DFT results

According to r2SCAN+U, monoclinic lithium vanadium oxide (Li3V4O8) (space group C2/m, #12) has a max. atomic moment of 1.47 μ_B, a saturation magnetization of 0.00 T and a magnetic energy difference ΔE = E_other − E_FM (lowest-energy other order) of -16 meV per magnetic atom.
According to r2SCAN+U, tetragonal Ni2(PO4)F (space group I41/amd, #141) has a max. atomic moment of 1.73 μ_B, a saturation magnetization of 0.00 T and a magnetic energy difference ΔE = E_other − E_FM (lowest-energy other order) of -10 meV per magnetic atom.
Measurements on CrSe (P63/mmc) find an ordered moment of 2.9 μB (powder, for Cr, in the basal plane, neutron diffraction). At the DFT-r2SCAN level, tetragonal CrSe (chromium(II) selenide) (space group P4/nmm, #129) shows a max. atomic moment of 3.41 μ_B, a saturation magnetization of 0.00 T, a magnitude of the spin polarization at the Fermi level of 0.0 % and a magnetic energy difference ΔE = E_other − E_FM (lowest-energy other order) of -108 meV per magnetic atom.
At the DFT-r2SCAN level, tetragonal Mn3PN4 (space group I-42m, #121) (remark: the magnetic order is undecided) shows a max. atomic moment of 3.52 μ_B, a saturation magnetization of 0.00 T, a magnitude of the spin polarization at the Fermi level of 0.0 % and a magnetic energy difference ΔE = E_other − E_FM (lowest-energy other order) of -345.3 meV per magnetic atom.
According to r2SCAN+U+rVV10, AgFeCl6 (space group P21/m) has a max. atomic moment of 3.89 μ_B, a saturation magnetization of 0.00 T and a magnetic energy difference ΔE = E_other − E_FM (lowest-energy other order) of -17 meV per magnetic atom.
At the DFT-HSE06 level, monoclinic Mn2(BF4)F3 (space group C2, #5) shows a max. atomic moment of 4.12 μ_B, a saturation magnetization of 0.00 T and a magnetic energy difference ΔE = E_other − E_FM (lowest-energy other order) of -19 meV per magnetic atom.
At the DFT-r2SCAN level, tetragonal tantalum ruthenium beryllium arsenide (Ta2Ru4BeAs) (space group P4/mmm, #123) shows a max. atomic moment of 0.15 μ_B, a saturation magnetization of 0.06 T, a magnitude of the spin polarization at the Fermi level of 28 % and a magnetic energy difference ΔE = E_other − E_FM (lowest-energy other order) of 0.0 meV per magnetic atom.
According to DFT-r2SCAN, orthorhombic lithium chromium manganese phosphide (Li3CrMnP2) (space group Pccm, #49) has a max. atomic moment of 3.75 μ_B and a saturation magnetization of 0.00 T.
At the DFT-r2SCAN level, tetragonal platinum chromium oxide (PtCrO4) (space group I41md, #109) shows a max. atomic moment of 1.94 μ_B, a saturation magnetization of 0.38 T, a magnitude of the spin polarization at the Fermi level of 100 % and a magnetic energy difference ΔE = E_other − E_FM (lowest-energy other order) of 47 meV per magnetic atom.
According to DFT-PBE, monoclinic cesium sodium iron oxide (CsNaFe2O4) (space group P21, #4) has a max. atomic moment of 3.17 μ_B, a saturation magnetization of 0.00 T and a magnetic energy difference ΔE = E_other − E_FM (lowest-energy other order) of -666 meV per magnetic atom.
At the r2SCAN+U level, rhombohedral cobalt tin fluoride (CoSnF6) (space group R-3, #148) shows a max. atomic moment of 2.66 μ_B, a saturation magnetization of 0.00 T and a magnetic energy difference ΔE = E_other − E_FM (lowest-energy other order) of -1 meV per magnetic atom.
Experiment gives BaFe2OSe2 (Pmmn) an ordered moment of 3.39 μB (for Fe, 2 K, neutron powder diffraction). According to DFT-r2SCAN, orthorhombic BaFe2OSe2 (space group Pmmn, #59) has a max. atomic moment of 2.92 μ_B, a saturation magnetization of 0.00 T and a magnetic energy difference ΔE = E_other − E_FM (lowest-energy other order) of -107 meV per magnetic atom.
According to r2SCAN+U, rhombohedral calcium iron oxide (Ca2Fe3O7) (space group R3m, #160) has a max. atomic moment of 3.71 μ_B, a saturation magnetization of 0.00 T and a magnetic energy difference ΔE = E_other − E_FM (lowest-energy other order) of -272 meV per magnetic atom.
According to DFT-r2SCAN, rhombohedral UB2C (space group R-3m, #166) has a max. atomic moment of 1.74 μ_B, a magnitude of the spin polarization at the Fermi level of 6 % and a magnetic energy difference ΔE = E_other − E_FM (lowest-energy other order) of -35 meV per magnetic atom.
According to r2SCAN+U+rVV10, Rb2AgCoCl6 (space group P4/mmm) has a max. atomic moment of 2.60 μ_B, a saturation magnetization of 0.00 T, a magnitude of the spin polarization at the Fermi level of 0.0 % and a magnetic energy difference ΔE = E_other − E_FM (lowest-energy other order) of -7 meV per magnetic atom.
At the DFT-r2SCAN level, orthorhombic CeFe2AsN (space group Cmcm, #63) shows a max. atomic moment of 2.48 μ_B, a saturation magnetization of 0.06 T, a magnitude of the spin polarization at the Fermi level of 52 % and a magnetic energy difference ΔE = E_other − E_FM (lowest-energy other order) of -54 meV per magnetic atom.